At the r2SCAN+rVV10 level, the (010) face of Hg3STe2 (Imm2) (film thickness 13.4 Å) shows an E_vac − E_VBM of 5.11 eV. According to DFT-LDA, the (001) face of Ni8InSn2 (Immm) (film thickness 10.9 Å) has a workfunction of 4.92 eV. At the r2SCAN+D3(BJ) level, a neutral W vacancy (next to 5 V and 9 W) in V3W5 (P4/mmm) (supercell of 32 atoms, under vanadium-rich conditions) (remark: doubtful: it includes the strain energy of another functional's geometry) shows a ΔEf of 4.38 eV. At the HSE level, double perovskite Sr2InNbO6 (P21/c) shows an atomic volume of 13.3 Å³ per atom. In experiments on it, the volume is 13.36 Å³/atom (diffraction).